- BiSc(BO3)2 [R-3]: DFT-HSE06 calculated band gap 5.16 eV
- sodium silver fluoride (Na2AgF4) [#14]: DFT-HSE06 calculated band gap 2.97 eV
- zinc-blende BP [F-43m]: DFT-HSE06 calculated band gap 1.95 eV [measured: band gap 2.0 eV (298 K)]
- SnZnSbP [#9]: DFT-HSE06 calculated band gap 0.93 eV
- niobium nickel arsenide (NbNi4As2) [#136]: DFT-r2SCAN calculated band gap 0.00 eV
- Zn4Se3S [#160]: DFT-HSE06 calculated band gap 2.40 eV
- nantokite (CuCl): DFT-HSE06 calculated band gap 2.41 eV [measured: band gap 3.4 eV]
- lithium cadmium oxide (Li2CdO2) [#164]: DFT-HSE06 calculated band gap 3.60 eV